In experiments on MoC (phase not stated), the density is 8.88 g/cm³ (X-ray). hexagonal molybdenum monocarbide [P63/mmc] was studied in DFT (PBEsol), where its ρ equals 7.615 g/cm³, its mean nearest-neighbor separation equals 2.057 angstrom, its lattice parameter a equals 3.562 angstrom, its lattice constant c equals 4.285 angstrom and its mean distance d_avg of the 4 nearest atoms from the Mo site equals 2.078 angstrom.
Within DFT (PBE), InPO3 [R32] is found to have a ρ of 5.217 g/cm³, a mean nearest-neighbor separation of 2.114 angstrom, a lattice parameter a of 5.424 angstrom, a lattice constant c of 14.53 angstrom and a mean distance d_avg of the 6 nearest atoms from the P site of 2.112 angstrom.
rhombohedral SnAl2MgO6 [R32] was studied in r2SCAN meta-GGA, where its ρ equals 5.110 g/cm³, its mean nearest-neighbor separation equals 1.907 angstrom, its lattice parameter a equals 5.089 angstrom, its lattice constant c equals 12.74 angstrom and its mean distance d_avg of the 3 nearest atoms from the Sn site equals 1.968 angstrom.
Within DFT (PBEsol), cubic LiLa [Pm-3m] is found to have a ρ of 4.349 g/cm³, a mean nearest-neighbor separation of 3.307 angstrom, a lattice parameter a of 3.819 angstrom and a mean distance d_avg of the 8 nearest atoms from the Li site of 3.307 angstrom.
In experiments on SnCuLi2 (F-43m), a = 6.282 Å (diffraction). cubic SnCuLi2 [F-43m] was studied in DFT (PBEsol), where its ρ equals 5.426 g/cm³, its mean nearest-neighbor separation equals 2.691 angstrom, its lattice parameter a equals 6.215 angstrom and its mean distance d_avg of the 8 nearest atoms from the Cu site equals 2.691 angstrom.
In experiments on BiAlO3 (perovskite, R3c), the density is 8.201 g/cm³ (from unit-cell volume). BiAlO3 [R32] was studied in DFT (PBE), where its ρ equals 7.517 g/cm³, its mean nearest-neighbor separation equals 2.038 angstrom, its lattice parameter a equals 5.530 angstrom, its lattice constant c equals 14.21 angstrom and its mean distance d_avg of the 6 nearest atoms from the Bi site equals 2.423 angstrom.
Within DFT (PBEsol), rhombohedral Al4NiRu [R-3m] is found to have a ρ of 4.700 g/cm³, a mean nearest-neighbor separation of 2.466 angstrom, a lattice parameter a of 4.035 angstrom, a lattice constant c of 20.12 angstrom and a mean distance d_avg of the 10 nearest atoms from the Al site of 2.717 angstrom.
Within DFT (PBE), rhombohedral AlGaO3 [R3] is found to have a ρ of 5.104 g/cm³, a mean nearest-neighbor separation of 1.903 angstrom, a lattice parameter a of 4.936 angstrom and a lattice constant c of 26.77 angstrom.
Experimentally, ZrSiO4 (zircon, I41/amd) has a density of 4.669 g/cm³ (at STP). Within DFT (PBEsol), orthorhombic zirconium silicate [Pmn21] is found to have a ρ of 4.944 g/cm³, a mean nearest-neighbor separation of 1.863 angstrom, a lattice parameter a of 2.998 angstrom, a lattice parameter b of 9.199 angstrom, a lattice constant c of 4.464 angstrom and a mean distance d_avg of the 6 nearest atoms from the Zr site of 2.067 angstrom.
Within DFT (PBEsol), orthorhombic GaRu2 [Cmmm] is found to have a ρ of 10.72 g/cm³, a mean nearest-neighbor separation of 2.532 angstrom, a lattice parameter a of 4.277 angstrom, a lattice parameter b of 7.393 angstrom, a lattice constant c of 2.664 angstrom and a mean distance d_avg of the 11 nearest atoms from the Ru site of 2.686 angstrom.
Heusler AlFe2V (-1.5% uniaxial strain along [001]) was studied in DFT (PBEsol), where its ρ equals 7.078 g/cm³, its mean nearest-neighbor separation equals 2.436 angstrom, its shortest Al–neighbor distance in the first coordination shell equals 2.436 angstrom, its distance from Al to its farthest first-shell neighbor equals 2.436 angstrom and its average transverse strain equals 0.357 %.
SbB2N3 [Cm] was studied in DFT (PBE), where its ρ equals 3.377 g/cm³, its mean nearest-neighbor separation equals 1.556 angstrom, its lattice parameter a equals 14.12 angstrom, its lattice parameter b equals 2.716 angstrom, its lattice constant c equals 10.42 angstrom and its lattice parameter β (conventional cell) equals 114.1 °.
As measured, Li3Al2 (R-3m) has a = 4.508, c = 14.259 Å. Li3Al2 [R-3m] was studied in DFT (PBE), where its ρ equals 1.529 g/cm³, its mean nearest-neighbor separation equals 2.735 angstrom, its lattice parameter a equals 4.459 angstrom, its lattice constant c equals 14.15 angstrom and its mean distance d_avg of the 14 nearest atoms from the Al site equals 2.940 angstrom.
AlBAs2 [Amm2] was studied in PBE+D3(BJ), where its ρ equals 4.412 g/cm³, its mean nearest-neighbor separation equals 2.165 angstrom, its lattice parameter a equals 5.071 angstrom, its lattice parameter b equals 3.451 angstrom, its lattice constant c equals 24.21 angstrom and its average As-site bond length (first coordination sphere) equals 2.149 angstrom.
Within DFT (PBEsol), tetragonal TiPbSr2O6 [I4/m] is found to have a ρ of 6.633 g/cm³, a mean nearest-neighbor separation of 2.099 angstrom, a lattice parameter a of 5.659 angstrom, a lattice constant c of 8.227 angstrom and a mean distance d_avg of the 6 nearest atoms from the Pb site of 2.152 angstrom.
Within DFT (PBEsol), orthorhombic YNaOS [Pmm2] is found to have a ρ of 2.967 g/cm³, a mean nearest-neighbor separation of 2.329 angstrom, a lattice parameter a of 3.809 angstrom, a lattice parameter b of 4.246 angstrom, a lattice constant c of 5.535 angstrom and a mean distance d_avg of the 4 nearest atoms from the Na site of 2.556 angstrom.
tetragonal Pb3Zr [I4/mmm] was studied in DFT (PBEsol), where its ρ equals 11.35 g/cm³, its mean nearest-neighbor separation equals 3.154 angstrom, its lattice parameter a equals 4.461 angstrom, its lattice constant c equals 10.48 angstrom and its mean distance d_avg of the 12 nearest atoms from the Pb site equals 3.345 angstrom.
Measurements on YB2 (P6/mmm) find a density of 5.07 g/cm³ (AlB2 type, calculated from lattice constants, X-ray density) and a = 3.304, c = 3.846 Å (diffraction). Within DFT (PBE), AlB2-type yttrium diboride is found to have a ρ of 5.063 g/cm³, a mean nearest-neighbor separation of 2.171 angstrom, a lattice parameter a of 3.295 angstrom, a lattice constant c of 3.856 angstrom and a mean distance d_avg of the 12 nearest atoms from the Y site of 2.708 angstrom.
Within DFT (PBEsol), Ti2NiZn [P4/mmm] is found to have a ρ of 6.524 g/cm³, a mean nearest-neighbor separation of 2.605 angstrom, a lattice parameter a of 3.037 angstrom, a lattice constant c of 6.064 angstrom and a mean distance d_avg of the 14 nearest atoms from the Ni site of 2.776 angstrom.
orthorhombic SnNbCa2O6 [Pmm2] was studied in DFT (PBEsol), where its ρ equals 4.856 g/cm³, its mean nearest-neighbor separation equals 2.073 angstrom, its lattice parameter a equals 4.029 angstrom, its lattice parameter b equals 8.036 angstrom, its lattice constant c equals 4.095 angstrom and its mean distance d_avg of the 5 nearest atoms from the Nb site equals 1.989 angstrom.
tetragonal AlInPI [P4mm] was studied in rev-vdW-DF2, where its ρ equals 4.586 g/cm³, its mean nearest-neighbor separation equals 2.795 angstrom, its lattice parameter a equals 3.602 angstrom, its lattice constant c equals 8.361 angstrom and its mean distance d_avg of the 5 nearest atoms from the Al site equals 2.617 angstrom.
Within r2SCAN+rVV10, Re2Se4Cl5 [P1] is found to have a ρ of 4.803 g/cm³, a mean nearest-neighbor separation of 2.249 angstrom, a lattice parameter a of 6.235 angstrom, a lattice parameter b of 6.445 angstrom, a lattice constant c of 7.727 angstrom and an average Se-site bond length (first coordination sphere) of 2.222 angstrom.
Within DFT (PBE), HfSi2N4 [Cc] is found to have a ρ of 6.349 g/cm³, a mean nearest-neighbor separation of 1.768 angstrom, a lattice parameter a of 6.260 angstrom, a lattice parameter b of 9.674 angstrom, a lattice constant c of 5.719 angstrom and a lattice parameter β (conventional cell) of 118.6 °.
Within rev-vdW-DF2, rhombohedral PbMnCl6 [R3] is found to have a ρ of 3.859 g/cm³, a mean nearest-neighbor separation of 2.351 angstrom, a lattice parameter a of 6.660 angstrom, a lattice constant c of 15.96 angstrom and a mean distance d_avg of the 6 nearest atoms from the Pb site of 2.902 angstrom.
Within DFT (PBEsol), rhombohedral Sn3ZrSe8 [R-3m] is found to have a ρ of 5.704 g/cm³, a mean nearest-neighbor separation of 2.702 angstrom, a lattice parameter a of 7.652 angstrom, a lattice constant c of 18.59 angstrom and a mean distance d_avg of the 3 nearest atoms from the Se site of 2.715 angstrom.
Measurements on ZnCl2 (I-42d) find a density of 2.91 g/cm³ (α) and a = 5.398, c = 10.33 Å (α). α-zinc chloride was studied in PBE+D3(BJ), where its ρ equals 3.080 g/cm³, its mean nearest-neighbor separation equals 2.287 angstrom, its lattice parameter a equals 5.330 angstrom, its lattice constant c equals 10.34 angstrom and its shortest Zn nearest-neighbor distance equals 2.287 angstrom.
Within PBE+D3(BJ), monoclinic Sn2TiZrTe8 [P2/m] is found to have a ρ of 6.592 g/cm³, a mean nearest-neighbor separation of 2.843 angstrom, a lattice parameter a of 7.301 angstrom, a lattice parameter b of 3.860 angstrom, a lattice constant c of 12.50 angstrom and a lattice parameter β (conventional cell) of 92.06 °.
rhombohedral Mg4PbSeTe4 [R3m] was studied in DFT (PBEsol), where its ρ equals 4.379 g/cm³, its mean nearest-neighbor separation equals 2.751 angstrom, its lattice parameter a equals 4.494 angstrom, its lattice constant c equals 58.13 angstrom and its mean distance d_avg of the 4 nearest atoms from the Mg site equals 2.744 angstrom.
Within DFT (PBEsol), NaLaSn2O6 [P4/mmm] is found to have a ρ of 6.238 g/cm³, a mean nearest-neighbor separation of 2.174 angstrom, a lattice parameter a of 4.018 angstrom, a lattice constant c of 8.166 angstrom and a mean distance d_avg of the 6 nearest atoms from the Sn site of 2.035 angstrom.
Within DFT (PBE), orthorhombic Mo2TaHfSi4 [Pmmm] is found to have a ρ of 8.867 g/cm³, a mean nearest-neighbor separation of 2.594 angstrom, a lattice parameter a of 3.380 angstrom, a lattice parameter b of 4.634 angstrom, a lattice constant c of 7.936 angstrom and a mean distance d_avg of the 12 nearest atoms from the Mo site of 2.842 angstrom.
As measured, unstrained FeO (cubic, Fm-3m) has a density of 5700 kg/m³ (298 K). cubic iron(II) oxide [Fm-3m] (+0.5% biaxial strain in the (001) plane) was studied in DFT (PBEsol), where its ρ equals 6.191 g/cm³, its mean nearest-neighbor separation equals 2.114 angstrom, its shortest O–neighbor distance in the first coordination shell equals 2.114 angstrom, its distance from O to its farthest first-shell neighbor equals 2.135 angstrom and its out-of-plane strain normal to (001) equals -0.505 %.
Within DFT-LDA, tetragonal TaScSn2O6 [P4/mmm] is found to have a ρ of 7.223 g/cm³, a mean nearest-neighbor separation of 2.114 angstrom, a lattice parameter a of 3.993 angstrom, a lattice constant c of 8.063 angstrom and a mean distance d_avg of the 12 nearest atoms from the Sn site of 2.844 angstrom.